1. MgCu₈In₃ (space group P3m1): r2SCAN shear modulus 46.2 GPa, Young's modulus 122 GPa, Poisson ratio 0.32, density 8.43 g/cm³, hydrostatic bulk modulus 116 GPa, universal anisotropy index 0.03
2. Y₃IrPdAgIn₃ (space group P-6): r2SCAN shear modulus 38.2 GPa, Young's modulus 101 GPa, Poisson ratio 0.32, density 8.52 g/cm³, hydrostatic bulk modulus 91.4 GPa, universal anisotropy index 0.67
3. SmNi₂Ge₂ (space group I4/mmm): r2SCAN shear modulus 55.5 GPa, Young's modulus 145 GPa, Poisson ratio 0.31, density 8.41 g/cm³, hydrostatic bulk modulus 126 GPa, universal anisotropy index 0.20
4. Rb₃V₃O₈ (space group P-3m1): r²SCAN+U shear modulus 28.8 GPa, Young's modulus 74.6 GPa, Poisson ratio 0.30, density 4.04 g/cm³, hydrostatic bulk modulus 56.7 GPa, universal anisotropy index 1.5
5. LaV6Sn6 (space group P6/mmm): r2SCAN shear modulus 67.4 GPa, Young's modulus 158 GPa, Poisson ratio 0.17, density 7.38 g/cm³, hydrostatic bulk modulus 77.4 GPa, universal anisotropy index 0.19
6. Ag₈SF₆ (space group R-3): r2SCAN shear modulus 5.1 GPa, Young's modulus 15.0 GPa, Poisson ratio 0.47, density 7.02 g/cm³, hydrostatic bulk modulus 72.4 GPa, universal anisotropy index 2.5
7. Sr₄Pd₅Zn₃ (space group P-6m2): r2SCAN shear modulus 22.1 GPa, Young's modulus 58.7 GPa, Poisson ratio 0.33, density 6.26 g/cm³, hydrostatic bulk modulus 51.9 GPa, universal anisotropy index 0.38
8. CaCeReH₆ (space group F-43m): r2SCAN shear modulus 42.5 GPa, Young's modulus 107 GPa, Poisson ratio 0.26, density 6.22 g/cm³, hydrostatic bulk modulus 73.4 GPa, universal anisotropy index 0.41
9. Ta₂Fe₃Sn (space group P6₃/mmc): r2SCAN shear modulus 74.7 GPa, Young's modulus 195 GPa, Poisson ratio 0.31, density 12 g/cm³, hydrostatic bulk modulus 168 GPa, universal anisotropy index 0.26
10. LiMgIrO₄ (space group Imma): r2SCAN shear modulus 57.3 GPa, Young's modulus 145 GPa, Poisson ratio 0.27, density 6.22 g/cm³, hydrostatic bulk modulus 102 GPa, universal anisotropy index 0.51
11. Zr₃Rh₄Cu (space group Pmmm): r2SCAN shear modulus 64.5 GPa, Young's modulus 173 GPa, Poisson ratio 0.34, density 9.54 g/cm³, hydrostatic bulk modulus 185 GPa, universal anisotropy index 0.25
12. CsSmGeSe₄ (space group P2₁2₁2₁): r²SCAN+rVV10 shear modulus 11.7 GPa, Young's modulus 30.0 GPa, Poisson ratio 0.29, density 5.15 g/cm³, hydrostatic bulk modulus 22.8 GPa, universal anisotropy index 1.6 [experiment: density = 5.134 g/cm³ (orthorhombic, calculated from X-ray cell)]
13. Mo3Pd2N (space group P4132): r2SCAN shear modulus 131 GPa, Young's modulus 342 GPa, Poisson ratio 0.30, density 10.8 g/cm³, hydrostatic bulk modulus 287 GPa, universal anisotropy index 0.02 [experiment: bulk modulus = 333 GPa (cubic, 300 K, high-pressure powder XRD in diamond-anvil cell)]
14. La2IrAu3Al4 (space group P-4m2): r2SCAN shear modulus 37.0 GPa, Young's modulus 99.9 GPa, Poisson ratio 0.35, density 9.59 g/cm³, hydrostatic bulk modulus 110 GPa, universal anisotropy index 1.1
15. C40 CrSi2 (space group P6222): r2SCAN shear modulus 176 GPa, Young's modulus 416 GPa, Poisson ratio 0.18, density 5.17 g/cm³, hydrostatic bulk modulus 216 GPa, universal anisotropy index 0.02 [experiment: shear modulus = 153.3 GPa (single crystal), Young's modulus = 347 GPa, Poisson's ratio = 0.16 (single crystal), density = 4910 kg/m³ (C40), bulk modulus = 172 GPa (single crystal)]
16. InAs₃O₉ (space group Cc): r2SCAN shear modulus 26.2 GPa, Young's modulus 65.1 GPa, Poisson ratio 0.24, density 4.20 g/cm³, hydrostatic bulk modulus 39.4 GPa, universal anisotropy index 0.53
17. Ca₂PtO₄ (space group Pbam): r2SCAN shear modulus 63.3 GPa, Young's modulus 164 GPa, Poisson ratio 0.29, density 6.42 g/cm³, hydrostatic bulk modulus 131 GPa, universal anisotropy index 0.48
18. NiRhIr (space group C2/m): r2SCAN shear modulus 132 GPa, Young's modulus 339 GPa, Poisson ratio 0.29, density 15.1 g/cm³, hydrostatic bulk modulus 263 GPa, universal anisotropy index 0.69
19. Na₂Cu(C₅O₅)₂·6H₂O (space group P-1): r²SCAN+rVV10 shear modulus 12.2 GPa, Young's modulus 32.3 GPa, Poisson ratio 0.32, density 2.07 g/cm³, hydrostatic bulk modulus 24.5 GPa, universal anisotropy index 5.0
20. Ca₂Pt₆SiB (space group R-3m): r2SCAN shear modulus 54.7 GPa, Young's modulus 147 GPa, Poisson ratio 0.35, density 12.4 g/cm³, hydrostatic bulk modulus 160 GPa, universal anisotropy index 0.82
21. Zr₃ZnN (space group Cmcm): r2SCAN shear modulus 84.0 GPa, Young's modulus 210 GPa, Poisson ratio 0.25, density 6.85 g/cm³, hydrostatic bulk modulus 141 GPa, universal anisotropy index 0.16
22. CaScPd₂ (space group P4/mmm): r2SCAN shear modulus 31.4 GPa, Young's modulus 83.2 GPa, Poisson ratio 0.33, density 6.27 g/cm³, hydrostatic bulk modulus 79.3 GPa, universal anisotropy index 0.04
23. BaGeS3 (space group C2/m): r²SCAN+rVV10 shear modulus 14.8 GPa, Young's modulus 39.1 GPa, Poisson ratio 0.32, density 3.94 g/cm³, hydrostatic bulk modulus 33.3 GPa, universal anisotropy index 2.0 [experiment: BaGeS3 (orthorhombic): density = 3.8 g/cm³]
24. Cu₃Si (tricopper silicide) (space group C2/m): r2SCAN shear modulus 56.5 GPa, Young's modulus 152 GPa, Poisson ratio 0.34, density 7.79 g/cm³, hydrostatic bulk modulus 161 GPa, universal anisotropy index 1.4